DFT results

Formula	Space group	Case	Theory	Result	observed
Sn2TiS3Se3	R3	-	r²SCAN+rVV10	theoretical density 4.782 g/cc; mean nearest-neighbour (NN) spacing 2.526 Å; lattice parameter a 6.404 Å; c-axis length 18.14 Å; average Sn-site bond length (6 nearest neighbors) 2.635 Å	-
monoclinic Ca<sub>3</sub>Y<sub>2</sub>ScPt<sub>6</sub>	C2, no. 5	-	DFT-r2SCAN	theoretical density 9.646 g/cc; mean nearest-neighbour (NN) spacing 2.837 Å; lattice parameter a 9.503 Å; lattice parameter b 10.54 Å; c-axis length 5.776 Å; conventional-cell β 115.7 degrees	-
rhombohedral La<sub>2</sub>CrCoO<sub>6</sub>	R-3, no. 148	-	DFT-r2SCAN	theoretical density 6.829 g/cc; mean nearest-neighbour (NN) spacing 2.061 Å; lattice parameter a 5.561 Å; c-axis length 13.21 Å; mean Co–neighbor distance (6 nearest neighbors) 1.990 Å; mean Cr–neighbor distance (6 nearest neighbors) 1.966 Å	-
cubic CrIr<sub>3</sub>	Pm-3m, no. 221	(110) biaxial strain, ε = +1.5%	DFT-r2SCAN	theoretical density 18.50 g/cc; mean nearest-neighbour (NN) spacing 2.674 Å; shortest Cr–X distance (X in the first shell) 2.674 Å; maximum distance from Cr to its first-shell neighbors 2.732 Å; ε<sub>⊥</sub> (normal to the (110) plane) -0.658 %	-
tetragonal Zr<sub>2</sub>TaAuN	P4/mmm, no. 123	-	DFT-PBEsol	theoretical density 11.63 g/cc; mean nearest-neighbour (NN) spacing 2.322 Å; lattice parameter a 4.467 Å; c-axis length 4.109 Å; average Ta-site bond length (2 nearest neighbors) 2.055 Å	-
trigonal HfTi<sub>2</sub>Pt<sub>9</sub>	P-3m1, no. 164	-	DFT-r2SCAN	theoretical density 18.21 g/cc; mean nearest-neighbour (NN) spacing 2.773 Å; lattice parameter a 5.590 Å; c-axis length 6.839 Å; mean Ti–neighbor distance (12 nearest neighbors) 2.787 Å; mean Hf–neighbor distance (12 nearest neighbors) 2.808 Å	-
W5NbRh2	P-4m2	-	DFT-r2SCAN	theoretical density 16.13 g/cc; mean nearest-neighbour (NN) spacing 2.570 Å; lattice parameter a 5.007 Å; c-axis length 5.000 Å; average W-site bond length (14 nearest neighbors) 2.908 Å	-
rhombohedral Fr<sub>2</sub>BaPbF<sub>6</sub>	R3, no. 146	-	DFT-HSE06	theoretical density 6.139 g/cc; mean nearest-neighbour (NN) spacing 2.604 Å; lattice parameter a 7.051 Å; c-axis length 17.05 Å; mean Pb–neighbor distance (6 nearest neighbors) 2.463 Å; mean Ba–neighbor distance (6 nearest neighbors) 2.570 Å	-
Heusler ScCo<sub>2</sub>Sn	-	-	DFT-r2SCAN	theoretical density 7.928 g/cc; mean nearest-neighbour (NN) spacing 2.675 Å; lattice parameter a 6.179 Å; average Sc-site bond length (8 nearest neighbors) 2.675 Å	a = 6.188 Å (diffraction)
Ag5BrI4	I4/mmm	-	DFT-r2SCAN	theoretical density 6.707 g/cc; mean nearest-neighbour (NN) spacing 2.956 Å; lattice parameter a 4.301 Å; c-axis length 30.17 Å; average Ag-site bond length (6 nearest neighbors) 3.033 Å	-
orthorhombic BaMgSO	Cmcm, no. 63	-	DFT-PBEsol	theoretical density 4.388 g/cc; mean nearest-neighbour (NN) spacing 2.305 Å; lattice parameter a 4.068 Å; lattice parameter b 12.80 Å; c-axis length 6.098 Å; average Mg-site bond length (2 nearest neighbors) 1.939 Å	-
Ca2Pb3Bi2O2	P-4m2	-	DFT-r2SCAN	theoretical density 8.081 g/cc; mean nearest-neighbour (NN) spacing 2.637 Å; lattice parameter a 4.832 Å; c-axis length 10.13 Å; average Pb-site bond length (2 nearest neighbors) 2.479 Å	-